DFT results

In5AlP6 (P-4m2, No. 115) by SCAN → mean atomic volume 25 A^3/atom
LaOBiS2 (P4/nmm), -0.75% uniaxial strain along [110] by r²SCAN+rVV10 → mean atomic volume 23 A^3/atom
Pb3ZrTi2O9 (Pm, No. 6) by PBEsol → mean atomic volume 13 A^3/atom
Cs3BiSbBr9 (P3m1, No. 156) by PET-OMAD-S (machine-learned potential) → mean atomic volume 37 A^3/atom
In4AlP3As2 (R3m) by PBE → mean atomic volume 26 A^3/atom
nickeline (NiAs) (P6_3/mmc, No. 194), +2% biaxial strain in the (10-10) plane by PBEsol → mean atomic volume 14 A^3/atom; vs observed: unstrained NiAs (P63/mmc): volume = 14.07 Å³/atom (diffraction)
ordered Mg0.5Zn0.5O (P3m1, No. 156) by MACE-MPA-0 (machine-learned potential) → mean atomic volume 12 A^3/atom
InBi (R-3m, No. 166) by PBEsol → mean atomic volume 28 A^3/atom; vs observed: InBi (P4/nmm): volume = 29.88 Å³/atom (diffraction)
half-Heusler NbFeSb by PBE → mean atomic volume 18 A^3/atom
Ag6GaSb (Pmm2, No. 25), -0.75% uniaxial strain along [100] by r2SCAN → mean atomic volume 18 A^3/atom
Ti3AlC2 (P63/mmc), +3% uniaxial strain along [0001] by PBE → mean atomic volume 13 A^3/atom
Ni3SiO5 (P4/nmm) by PBE+U → mean atomic volume 11 A^3/atom
ZnGeN2 (R-3m, No. 166), +0.5% biaxial strain in the (10-10) plane by PET-OMAD-S (machine-learned potential) → mean atomic volume 10 A^3/atom; vs observed: unstrained ZnGeN2 (Pna21): volume = 11.40 Å³/atom (diffraction)
SnPb3 (Fm-3m, No. 225) by PBEsol → mean atomic volume 29 A^3/atom
Li2TaVS6 (R3, No. 146) by PBEsol → mean atomic volume 18 A^3/atom
CuInCl4 (P2/m, No. 10), at 8 GPa by PBE+D3(BJ) → mean atomic volume 19 A^3/atom
zinc-blende TiC (F-43m, No. 216) by SevenNet-0 (machine-learned potential) → mean atomic volume 13 A^3/atom; vs observed: TiC (Fm-3m): volume = 10.13 Å³/atom (diffraction)
C-type Y2O3 by SevenNet-0 (machine-learned potential) → mean atomic volume 15 A^3/atom; vs observed: volume = 14.81 Å³/atom (diffraction)
SnBiSbTe4 (I-4m2, No. 119) by PET-OMAD-S+D3(BJ) (machine-learned potential) → mean atomic volume 32 A^3/atom
wurtzite ZnS (P6_3mc, No. 186), +1% biaxial strain in the (10-10) plane by PBE → mean atomic volume 20 A^3/atom; vs observed: unstrained ZnS (P63mc): volume = 19.81 Å³/atom (diffraction)
Cd3MnAs2I2 (P3m1, No. 156), +1% uniaxial strain along [1-100] by MACE-MPA-0 (machine-learned potential) → mean atomic volume 35 A^3/atom
RhCo3Pt (R3m, No. 160), +1.6% biaxial strain in the (0001) plane by PBEsol → mean atomic volume 13 A^3/atom
LiNbWO6 (R3) by PBE → mean atomic volume 12 A^3/atom; vs observed: LiNbWO6 (P-421m): volume = 11.29 Å³/atom (diffraction)
Mg3SeTe2 (P3m1, No. 156) by BLYP → mean atomic volume 33 A^3/atom
CaNiGeH (P4/nmm, No. 129) by PBEsol → mean atomic volume 15 A^3/atom; vs observed: volume = 15.52 Å³/atom (diffraction)
MnTaC2 (Amm2, No. 38) by PBEsol → mean atomic volume 9 A^3/atom
Hg2MgSTe2 (Imm2, No. 44) by PBEsol → mean atomic volume 30 A^3/atom
Ta2WSi6 (C222, No. 21) by PBE → mean atomic volume 14 A^3/atom
DyLaNi2C4 (Amm2), +2.4% biaxial strain in the (001) plane by SevenNet-l3i5 (machine-learned potential) → mean atomic volume 13 A^3/atom
Sr2HfNbO6 (Pmmm, No. 47) by r2SCAN → mean atomic volume 14 A^3/atom
NaSbS2 (R-3m, No. 166) by PBE → mean atomic volume 24 A^3/atom; vs observed: NaSbS2 (P-1): volume = 23.95 Å³/atom (diffraction)
Ge2SSe (R-3m), at 6 GPa by PET-OMAD-S (machine-learned potential) → mean atomic volume 19 A^3/atom